When Nb3N (space group P-6m2) is calculated with PBEsol+DMFT, the largest lasting moment of a d shell in the paramagnet is 0.102 μB, the largest instantaneous moment of a d shell is 1.754 μB and the mass enhancement of the quasiparticles is 1.115.
We ran LDA on Cd6S3SeTe2 (space group C2/m, no. 12) (remark: doubtful: it includes the strain energy of another functional's geometry) and found that its energy of formation is -0.45 eV per atom.
We ran r2SCAN on Al5P2AsBi2 (space group C2) and found that its mean distance from the Al site to its first shell of neighbours is 2.522 Å.
We ran HSE06 on CrNiP (space group P-62m, no. 189) and found that its density of states within about 0.2 eV of the Fermi level is 0.118 states/eV per atom, its spin polarisation near the Fermi level is 21.63 % and its largest spin moment on one atom is 3.351 μB.
When MgCrO4 (space group P21/c, no. 14) (at the lattice parameters of MgMoO4) is calculated with r2SCAN, the theoretical band gap is 3.05 eV.
In experiments on BaSbO3 (breathing-distorted cubic perovskite, Fm-3m), the highest zone-centre phonon is 672 cm⁻¹ (powder, Raman scattering). When BaSbO3 (space group R3, no. 146) is calculated with PBEsol (remark: without LO-TO splitting), the top optical phonon is 628 cm⁻¹.
We ran LDA on MoPt2 (space group I4/mmm, no. 139) (at the lattice parameters of TaPt2) and found that its density of states within about 0.2 eV of the Fermi level is 0.785 states/eV per atom and its mean Fermi velocity is 2.220 10⁵ m/s.
We ran rSCAN on Rh3Al5 (space group P-6m2, no. 187) and found that its energy of formation is -0.62 eV per atom.
We ran r2SCAN on HfZrTa2N4 (space group Pmm2, no. 25) and found that its energy of formation is -1.55 eV per atom.
When Pt2Al (space group Cmc21, no. 36) is calculated with HSE06, the bulk modulus is 202 GPa.
When YAgSe2 (space group P-421m, no. 113) is calculated with TASK, the theoretical band gap is 1.96 eV.
When HfV2S3Se3 (space group P3m1) is calculated with HSE06+D3(BJ), the largest spin moment on one atom is 1.249 μB.
When Y2Ag2Se3S (space group Cm) (at 8 GPa) is calculated with r2SCAN, the lattice constant a is 13.66 Å, the lattice constant b is 4.046 Å, the lattice constant c is 6.758 Å, the density is 6.241 g/cm³, the mean distance to the nearest neighbour is 2.580 Å and the shortest distance from Y to its first shell of neighbours is 2.680 Å.
When KGaSi (space group P63/mmc, no. 194) is calculated with HSE06, the energy of formation is -0.12 eV per atom.
When Ta2V2C3 (space group R3m, no. 160) is calculated with optPBE-vdW, the theoretical band gap is 0.00 eV.
When Ti2Sn (space group P63/mmc, no. 194) is calculated with PBEsol, the energy of formation is -0.41 eV per atom.
When Mg3ZrAu4 (space group Im-3m, no. 229) is calculated with MS-PBEl, the density of states within about 0.2 eV of the Fermi level is 0.559 states/eV per atom.
We ran DSH on NaCdPSe4 (space group I-4, no. 82) and found that its theoretical band gap is 3.74 eV.
We ran optB88-vdW on KAgCu2Br4 (space group I222, no. 23) and found that its volume is 28.1 Å³ per atom.
When TiPd2Sn (space group I4/mmm, no. 139) is calculated with WC, the density of states within about 0.2 eV of the Fermi level is 0.523 states/eV per atom and the mean Fermi velocity is 2.858 10⁵ m/s.
When Ga5PAs3Sb (space group Imm2) is calculated with r2SCAN, the theoretical smallest direct gap is 0.733 eV.
We ran HSE06 on CoSnO2 (space group P63/mmc, no. 194) and found that its volume is 12.1 Å³ per atom.
When RbBiTe2 (space group R-3m, no. 166) is calculated with WC, the mean electron mass is 0.14 electron masses.
Experimentally, SiO2 (P3221) has an exciton binding energy of 0.6 eV (α-quartz, single crystal, approximate, absorption edge minus first exciton peak) and a refractive index of 1.553 (quartz, at 589.3 nm, 293 K). When alpha-quartz SiO2 (space group P3221) is calculated with HSE06+BSE, the binding energy of the lowest direct exciton is 1.224 eV and the refractive index at 589 nm with excitons is 1.600.
We ran HSE06 on CaZnW2O8 (space group I-4) and found that its volume is 12.1 Å³ per atom.
When W3Mo3Al2 (space group R32, no. 155) is calculated with HSE06 (remark: without LO-TO splitting), the top optical phonon is 360 cm⁻¹.
When Hf4InAl (space group P-6m2, no. 187) is calculated with LDA (remark: without LO-TO splitting), the top optical phonon is 286 cm⁻¹.
When RbLaSnBr6 (space group P312, no. 149) is calculated with PBEsol, the elastic constant C44 is 4.13 GPa, the Poisson's ratio (Hill average) is 0.351, the longitudinal speed of sound in a polycrystal is 1.934 km/s, the transverse speed of sound in a polycrystal is 0.926 km/s and the elastic Debye temperature is 90.16 K.
We ran r2SCAN on cubic CsK2Sb (remark: without LO-TO splitting) and found that its top optical phonon is 110 cm⁻¹.
When BaCa2P2 (space group P-3m1, no. 164) (+3% [11-20] uniaxial strain) is calculated with rev-vdW-DF2, the volume is 31.2 Å³ per atom.
We ran HSE12 on NaH2N (space group Cm, no. 8) and found that its theoretical band gap is 3.76 eV.
When SrNi2Si2N (space group I4/mmm) (+3% uniaxial strain along [100], other dimensions held) is calculated with PBEsol+DMFT, the theoretical band gap is 0.00 eV.